DFT results

* AgCs2F3 (Immm): PET-MAD-S 1.6 (machine-learned potential) (remark: without LO-TO splitting) top optical phonon 230 cm-1
* LiNa2S2Se2V (P2): DFT-HSE06 (remark: doubtful: it includes the strain energy of another functional's geometry) energy of mixing from Li3VS2Se2 and Na3VS2Se2 in the Cmm2 structure -4.123 meV/atom
* CuGeS4Sc (I-4): DFT-PBEsol (remark: without LO-TO splitting) top optical phonon 370 cm-1
* Ag3O4P (I-42m): DFT-HSE06 volume 14.6 Å³/atom; vs measured: Ag3O4P (P-43n): volume = 13.68 Å³/atom (diffraction)
* BrC2NO (P-1), at 3 GPa: r²SCAN+rVV10 calculated smallest direct gap 2.871 eV
* HfPtPdZn (I-4m2): DFT-PBEsol resistivity times mean free path, ρλ (mean over directions) 46.73 10⁻¹⁶ Ω m², resistivity times mean free path, ρλ (in the basal plane) 34.04 10⁻¹⁶ Ω m², resistivity times mean free path, ρλ (along c) 183.9 10⁻¹⁶ Ω m², Poisson's ratio (Hill average) 0.369
* α-VIr (Cmmm), +2.4% uniaxial strain along [010], other dimensions held: MS2 density of states within about 0.2 eV of the Fermi level 0.562 states/eV per atom, mean Fermi velocity 2.890 10⁵ m/s
* GaLuNi4 (F-43m): PET-OMat-S (machine-learned potential) energy of formation -0.44 eV/atom
* AuMg2N (R3m): DFT-PBEsol (remark: without LO-TO splitting) top optical phonon 510 cm-1
* In3MgNi2Sc4 (Amm2): HSE12s density of states within about 0.4 eV of the Fermi level 0.523 states/eV per atom, energy of mixing from Mg2Sc2Ni and In2Sc2Ni in the I4/mmm structure -48.21 meV/atom
* BeCdO4Zn2 (R3m): DFT-r2SCAN lowest optical phonon at the zone centre (negative if imaginary) 32.85 cm⁻¹
* GeTi (P4/mmm): DFT (LDA) (remark: doubtful: it includes the strain energy of another functional's geometry) energy of formation 0.02 eV/atom
* ordered Ga0.8Al0.2As0.2Sb0.8 (R3m): DFT-PBEsol volume 27.5 Å³/atom
* ordered CaHgSi0.5Ge0.5 (P-6m2): DFT (LDA) lowest optical phonon at the zone centre (negative if imaginary) -90.69 cm⁻¹
* orthorhombic NiGe (Pnma), +1% uniaxial strain along [001]: DFT-HSE06 density of states within about 0.2 eV of the Fermi level 0.205 states/eV per atom, energy relative to the unstrained cell 0.368 meV/atom, uniaxial stress, positive in tension 1.341 GPa
* LiO6Sc2Ta (P2_1/c): DFT-r2SCAN energy of formation -3.34 eV/atom
* InS3Si (P-31m): PET-MAD-S 1.6+D3(BJ) (machine-learned potential) lowest optical phonon at the zone centre (negative if imaginary) 59.70 cm⁻¹
* GaAl2BP4 (P3m1), +0.5% biaxial strain in the (0001) plane: PBEsol on HSE06 bands + spin-orbit coupling electron mobility at 300 K (mean over directions) 324.3 cm²/(V s), electron mobility at 300 K (in the strained plane, on average) 476.7 cm²/(V s), electron mobility at 300 K (normal to the strained plane) 19.69 cm²/(V s), hole mobility at 300 K (mean over directions) 131.4 cm²/(V s), hole mobility at 300 K (in the strained plane, on average) 174.8 cm²/(V s), hole mobility at 300 K (normal to the strained plane) 44.63 cm²/(V s)
* GaGeTi4 (P-6m2): DFT-HSE06 lowest optical phonon at the zone centre (negative if imaginary) 136.1 cm⁻¹
* CaMn2As2 (P-3m1), +3% biaxial strain in the (0001) plane: DFT-PBEsol (remark: not the ground state) density of states within about 0.2 eV of the Fermi level 0.728 states/eV per atom, spin polarisation near the Fermi level -15.76 %, largest spin moment on one atom 2.454 μB, energy relative to the unstrained cell 14.52 meV/atom, mean in-plane stress, positive in tension 3.845 GPa
* AsB3PSb (P3m1): evGW@r²SCAN calculated smallest direct gap 2.408 eV
* Fr2TlGaCl6 (Fm-3m): PBEsol+SOC lowest optical phonon at the zone centre (negative if imaginary) 27.79 cm⁻¹
* AlCaLa2 (P4/mmm): MACE-MPA-0 (machine-learned potential) energy of formation -0.15 eV/atom
* CaGeTe2 (R-3m): DFT-r2SCAN hole mass (harmonic mean over directions) 0.647 m_e
* dreyerite (BiO4V), biaxially strained by -0.8% in the (001) plane: WC calculated band gap 2.42 eV
* CoPd3 (P4/mmm), biaxially strained by +1% in the (001) plane: MEAM (force field) lowest optical phonon at the zone centre (negative if imaginary) 108.9 cm⁻¹
* ordered Cs2RbP0.5As0.5 (P-6m2): DFT (LDA) density of states within about 0.2 eV of the Fermi level 0.485 states/eV per atom
* MgPb3S2Se2 (Pmm2): DFT-PBEsol volume 25.2 Å³/atom
* Sc2Te (I4/mmm): BEEF-vdW density of states within about 0.2 eV of the Fermi level 1.004 states/eV per atom, shear modulus (Hill average) 30.98 GPa, Young's modulus (Hill average) 80.70 GPa, elastic constant C11 97.61 GPa, elastic constant C12 55.16 GPa, elastic constant C13 46.92 GPa
* LiO3V (Cm): r²SCAN+D3(BJ)-ATM calculated band gap 3.07 eV; vs measured: LiO3V (C2/c): band gap = 3.1 eV (powder, 295 K, diffuse reflectance)
* LaPd2Si (R-3m): DFT (LDA) density of states within about 0.2 eV of the Fermi level 0.501 states/eV per atom, mean Fermi velocity 5.856 10⁵ m/s
* YNiLiSi2 (I-4m2): DFT-HSE06 density of states within about 0.2 eV of the Fermi level 0.329 states/eV per atom, shear modulus (Hill average) 70.61 GPa, Young's modulus (Hill average) 172.6 GPa, elastic constant C11 194.2 GPa, elastic constant C12 53.16 GPa, elastic constant C13 69.27 GPa